Simulation summary

Compound; Symmetry; Case; Functional; Remark; Mean atomic volume [Å3/atom]; measured
Mg2ZnAl2; P2/m; -; LDA; -; 17.5; -
Zn3SnS4 (zinc tin sulfide); Pm-3m; -; PET-MAD-S 1.6 (machine-learned potential); -; 18.1; -
C5H6N2O4; P-1; -; r2SCAN+D3(BJ)-ATM; -; 9.3; volume = 9.88 Å³/atom (293 K, diffraction)
C22H4F8O2; P-1; at 4 GPa; r2SCAN+D3(BJ); -; 9.0; C22H4F8O2 (P-1) at ambient pressure: volume = 11.08 Å³/atom (296 K, diffraction)
Br5ClCrCs2; I4mm; -2.4% biaxial strain in the (001) plane; r2SCAN; -; 32.5; -
AlCo2Cu2GaRu2; P4mm; -; r2SCAN; doubtful; 12.3; -
intermetallic Cu7Pb; Fm-3m; -; LDA; -; 12.6; -
Al3As3InP; Pmm2; -; r2SCAN; -; 23.5; -
Ti5Mo4Cu; P4/mmm; -; EAM (force field); -; 16.1; -
BaO3Sb; C2/m; +0.75% uniaxial strain along [001]; PBEsol; -; 15.1; -
AsGa2In2P3; Pm; -; GFN1-xTB (tight binding); -; 24.2; -
Nb17O47 (niobium oxide); P2/m; -; PBEsol; -; 14.4; -
Cd4Hg4Se7Te; Pmm2; -; PET-OMat-S (machine-learned potential); -; 31.1; -
Cd6S5Te; R3; -; Stillinger-Weber (force field); -; 26.2; -
BaAg2TiSSe3; Cm; -; MACE-MPA-0 (machine-learned potential); -; 27.2; -
ZnTa2O6; C2; -; r2SCAN; -; 12.5; ZnTa2O6 (Pbcn): volume = 11.32 Å³/atom (diffraction)
NbWRu2Rh2; Imm2; -; PBEsol; -; 14.9; -
C10H10F4N2Zn; P21/c; -; r2SCAN+D3(BJ); -; 9.4; -
C6H8B2Te4; P-1; at 1 GPa; HSE06+D3; -; 15.5; -
AgInSTe; I2_12_12_1; -2% uniaxial strain along [100]; PET-MAD-S 1.6+D3(BJ) (machine-learned potential); -; 28.1; -
SrPbMo2O8 (strontium lead molybdenum oxide); I-4; +1.6% uniaxial strain along [001]; OFR2; -; 14.7; -
intermetallic Fe2Rh5Cu; I4/mmm; -; PET-OMat-S (machine-learned potential); -; 13.5; -
L12 FePd3; -; at 7.5 GPa; r2SCAN-L; -; 14.1; -
CsTmS2 (cesium thulium sulfide); R-3m; +1% biaxial strain in the (0001) plane; PBEsol; -; 28.0; -
Cd5SSe5Zn; P3m1; -2% biaxial strain in the (0001) plane; PBEsol; -; 25.9; -
Ca2HfFeO6 (calcium hafnium iron oxide); Fm-3m; -; rMS-RPBEl; -; 11.9; -
Au2C2N2SSe; Pm; -; PBEsol; -; 23.5; -
C6H14N2O10; P-1; -; r2SCAN+D4; -; 8.2; volume = 8.50 Å³/atom (93 K, diffraction)
O10P2TaV; P4mm; at 4 GPa; PET-OMat-S (machine-learned potential); -; 11.6; -
D1a Cu4Ti; -; +1.5% biaxial strain in the (001) plane; PBEsol; -; 12.3; -
HfPt6Ag; Amm2; -; MACE-MPA-0 (machine-learned potential); -; 16.2; -
LaBiTe (lanthanum bismuth telluride); P4/nmm; -; r2SCAN; -; 33.0; -